Simulation summary

Formula  Space group  Case  Method  Remark  Result  measured
monoclinic intermetallic Au6Ag2In  C2/m, #12  (010) surface plane, film thickness 8.3 Å  GGA-PBEsol  doubtful  density of states within about 0.2 eV of the Fermi level 0.333 states/eV per atom  -
tetragonal cesium tribromocuprate(II) (CsCuBr3)  I4/mmm, #139  (100) surface plane, film thickness 7.3 Å  r²SCAN  -  ionization energy 6.38 eV  -
Cs2RhF6  P-3m1  -  OFR2  -  net moment 0.11 μB/atom  -
wurtzite cadmium(II) telluride  P63mc, #186  (10-10) surface plane, film thickness 4.0 Å  GGA-PBEsol  -  electron affinity 3.55 eV  CdTe (cubic, F-43m): electron affinity 4.28 eV
monoclinic intermetallic AgCu2  C2/m, #12  -  HSE  -  density of states within about 0.4 eV of the Fermi level 0.244 states/eV per atom  -
orthorhombic intermetallic Sc3Rh  Pnma, #62  (010) surface plane, film thickness 4.2 Å  r²SCAN  -  work function 2.77 eV  -
In4AlN5  Cm  (010) surface, 5.1 Å film  r²SCAN  -  electron affinity 4.44 eV  -
wolframite-type scandium orthoniobate  -  potassium substitutional on scandium (K_Sc), site fraction 1/8  AM05  -  net spin moment of the cell 1.999 μB; largest spin moment on one atom 0.402 μB  -
Cs2K2HgSb2  R-3m  (11-20) surface, 15.2 Å film  DFT-LDA  doubtful: it includes the strain energy of another functional's geometry  surface energy 0.30 J/m2  -
monoclinic Ga3AlP3As  Pm, #6  -  r²SCAN  -  elastic Debye temperature 436.6 K  -
orthorhombic dilithium peroxide (LiO)  Pnma, #62  -  r²SCAN  -  computed smallest direct gap 3.649 eV  LiO (P63/mmc): optical gap 3.0 eV (powder, 295 K, UV/Vis diffuse reflectance)
monoclinic intermetallic ZrAg5  C2/m, #12  (100) surface plane, film thickness 13.1 Å  SCAN+rVV10  -  work function 4.50 eV  -